{"formula": "C18H4F4N4S4", "sg": "P-1", "xc": "r2SCAN+D4", "atomic volume [Å³/atom]": 12.1, "experiment": "volume 12.15 Å³/atom (93 K, diffraction)"}
{"formula": "Nb3MoAl4", "sg": "Fmm2, No. 42", "xc": "DFT (PBEsol)", "atomic volume [Å³/atom]": 16.5}
{"formula": "CF3I", "sg": "Cmce, No. 64", "case": "at a pressure of 1 GPa", "xc": "DFT-LDA", "atomic volume [Å³/atom]": 16.8}
{"formula": "Zn2Si2Bi3Sb", "sg": "C2, No. 5", "xc": "DFT (PBEsol)", "atomic volume [Å³/atom]": 29.4}
{"formula": "TiAg", "sg": "Pm-3m, No. 221", "xc": "rev-vdW-DF2", "atomic volume [Å³/atom]": 17.2, "experiment": "TiAg (P4/mmm): volume 17.17 Å³/atom (diffraction)"}
{"formula": "potassium cyanamide", "sg": "I4/mmm, No. 139", "xc": "DFT (PBEsol)", "atomic volume [Å³/atom]": 23.7}
{"formula": "Sc3HfAg4", "sg": "P4/mmm, No. 123", "xc": "BLYP", "atomic volume [Å³/atom]": 21.0}
{"formula": "Pd4In", "sg": "Imma, No. 74", "xc": "DFT (PBEsol)", "atomic volume [Å³/atom]": 15.6}
{"formula": "C2H7N3O2", "sg": "P-1, No. 2", "xc": "rVV10", "atomic volume [Å³/atom]": 7.8, "experiment": "volume 7.98 Å³/atom (293 K, diffraction)"}
{"formula": "B6N3As2Sb", "sg": "Cm", "xc": "DFT (PBEsol)", "atomic volume [Å³/atom]": 10.0}
{"formula": "Co3Ni", "sg": "P-6m2, No. 187", "xc": "EAM (force field)", "atomic volume [Å³/atom]": 11.1}
{"formula": "Cr4Fe3Ni", "sg": "P-4m2, No. 115", "xc": "DFT (PBEsol)", "atomic volume [Å³/atom]": 10.6}
{"formula": "niobium pentafluoride", "sg": "P4/n, No. 85", "case": "at a pressure of 1.5 GPa", "xc": "PET-OMAD-S+D3(BJ) (machine-learned potential)", "atomic volume [Å³/atom]": 12.8, "experiment": "NbF5 (C2/m) at ambient pressure: volume 14.72 Å³/atom (diffraction)"}
{"formula": "HfMoPtS6", "sg": "Cm, No. 8", "xc": "rVV10", "atomic volume [Å³/atom]": 20.3}
{"formula": "Cs2Te5", "sg": "C2/m, No. 12", "xc": "DFT-LDA", "atomic volume [Å³/atom]": 38.2}
{"formula": "Ni6CoSi7", "sg": "P4/mmm", "case": "-1% biaxial strain in the (100) plane", "xc": "r2SCAN meta-GGA", "atomic volume [Å³/atom]": 10.8}
{"formula": "GaNi6Si", "sg": "P4/mmm, No. 123", "xc": "r2SCAN meta-GGA", "atomic volume [Å³/atom]": 10.8}
{"formula": "NbSiC2", "sg": "P3m1, No. 156", "xc": "r2SCAN meta-GGA", "atomic volume [Å³/atom]": 12.3}
{"formula": "Pb2TeS", "sg": "P4/mmm, No. 123", "xc": "DFT-LDA", "atomic volume [Å³/atom]": 28.6}
{"formula": "LaYSn2Sb2O12", "sg": "P31m, No. 157", "case": "biaxial ε_∥ = +0.75%, (0001) plane", "xc": "r2SCAN meta-GGA", "atomic volume [Å³/atom]": 14.0}
{"formula": "Cs2KYBr6", "sg": "P4/mmm, No. 123", "case": "33% unlike-species pairs, P4/mmm ordering", "xc": "HSE06 hybrid DFT", "atomic volume [Å³/atom]": 42.2}
{"formula": "Cd3Hg3SSe5", "sg": "P3m1, No. 156", "xc": "vdW-DF-cx", "atomic volume [Å³/atom]": 29.0}
{"formula": "Cs4Ag2PBi", "sg": "Amm2", "xc": "MACE-MPA-0 (machine-learned potential)", "atomic volume [Å³/atom]": 40.8}
{"formula": "La2TaNbO8", "sg": "C2, No. 5", "case": "biaxial ε_∥ = -1.6%, (100) plane", "xc": "HSE06 hybrid DFT", "atomic volume [Å³/atom]": 13.5}
{"formula": "uranium borocarbide", "sg": "Cmcm, No. 63", "case": "biaxial ε_∥ = +2.4%, (001) plane", "xc": "r2SCAN+D3(BJ)+SOC", "atomic volume [Å³/atom]": 12.0}
{"formula": "Ga4In4As6BiSb", "sg": "Pm, No. 6", "xc": "PET-OMAD-S (machine-learned potential)", "atomic volume [Å³/atom]": 27.2}
{"formula": "CoNi2Zn", "sg": "P4/mmm, No. 123", "xc": "DFT (PBEsol)", "atomic volume [Å³/atom]": 11.0}
{"formula": "tetradymite-type Sb2SeTe2", "sg": "R-3m", "case": "-1% biaxial strain in the (11-20) plane", "xc": "r2SCAN+D3(BJ)", "atomic volume [Å³/atom]": 30.3, "experiment": "unstrained Sb2SeTe2 (R-3m): volume 30.32 Å³/atom (302 K, diffraction)"}
{"formula": "MgZn4Se2Te3", "sg": "R3m, No. 160", "xc": "DFT (PBEsol)", "atomic volume [Å³/atom]": 26.6}
{"formula": "MnCo2Ga3", "sg": "P4/mmm, No. 123", "case": "at a pressure of 12 GPa", "xc": "PET-OMat-S (machine-learned potential)", "atomic volume [Å³/atom]": 11.6}
{"formula": "Fe2Co2Si", "sg": "R-3m, No. 166", "xc": "DFT-LDA", "atomic volume [Å³/atom]": 10.3}
{"formula": "CsGeBiI6", "sg": "P312, No. 149", "xc": "DFT (PBEsol)", "atomic volume [Å³/atom]": 49.1}